SrNaTeI (R3m, #160) by DFT (r2SCAN) -> orientation-averaged phonon thermal conductivity at room temperature 0.995 W/m-K, lattice thermal conductivity κ⊥ (normal to c) at room temperature 1.204 W/m-K, lattice thermal conductivity κL along c at room temperature 0.578 W/m-K, average lattice thermal conductivity of the isotopically pure crystal at room temperature 0.997 W/m-K
Cu2MgGeTe3Se (Cm, #8), on the lattice of MgCu2SiTe3Se by DFT (r2SCAN) -> frequency of the lowest Γ-point optical mode (negative values denote imaginary frequencies) 48.14 cm-1
GaMo2C MAX phase by TPSS -> E_form -0.18 eV atom⁻¹
Ga2S2Se (Cc), -1% biaxial strain in the (001) plane by rSCAN -> computed band gap Eg 2.13 eV
K2YBiS4 (P2/m) by DFT (LDA) (remark: without LO-TO splitting) -> maximum zone-center phonon frequency (no LO-TO splitting) 269 cm-1
TlKI2 (R3m, #160) by WC -> volume 42.4 Å^3/atom
scheelite-type CaMoO4 (I41/a), +2% uniaxial strain along [001], other dimensions held by hybrid DFT (HSE06) -> computed band gap Eg 4.90 eV [experiment: unstrained CaMoO4 (tetragonal scheelite, I41/a): band gap 4.5 eV (single crystal, optical absorption)]
mercuric cyanamide (P21/c, #14), -2.4% uniaxial strain along [001] by rVV10 -> E_strained − E_unstrained 0.706 meV atom⁻¹, longitudinal stress in uniaxial tension (+) or compression (−) -0.615 GPa
Zr3MgN (Pmmm, #47) by MS2 -> mean density of states in a window of roughly ±0.2 eV centred on EF 0.546 states/eV per atom
InLi2RbBr5Cl (P1, #1) by DFT (r2SCAN) (remark: doubtful) -> directional harmonic mean hole mass ⟨1/mh*⟩⁻¹ 1.546 m₀
ordered MgSe0.5Te0.5 (P3m1, #156) by DFT (r2SCAN) -> lattice constant a 4.391 Å, unit cell dimension c 7.136 Å, mass density 3.556 g/cm^3, mean NN distance 2.631 Å, minimum Mg–neighbor distance d_min 2.573 Å
IrCo2Si3 (P4/mmm, #123) by MACE-MPA-0 (machine-learned potential) -> bulk modulus B 274 GPa
BaCa2Zn (P4/mmm) by MACE-MPA-0 (machine-learned potential) -> frequency of the lowest Γ-point optical mode (negative values denote imaginary frequencies) 47.59 cm-1
HfZr3Ga2 (Fmm2) by DFT-PBEsol -> frequency of the lowest Γ-point optical mode (negative values denote imaginary frequencies) 81.73 cm-1, electron-phonon mass enhancement parameter λ 0.479, electron mean free path at room temperature 3.647 nm
AlAuS2 (R-3m, #166) by DFT (r2SCAN) (remark: without LO-TO splitting) -> maximum zone-center phonon frequency (no LO-TO splitting) 469 cm-1
Ga2CaAs2O7 (R32, #155) by OFR2 -> E_form -1.85 eV atom⁻¹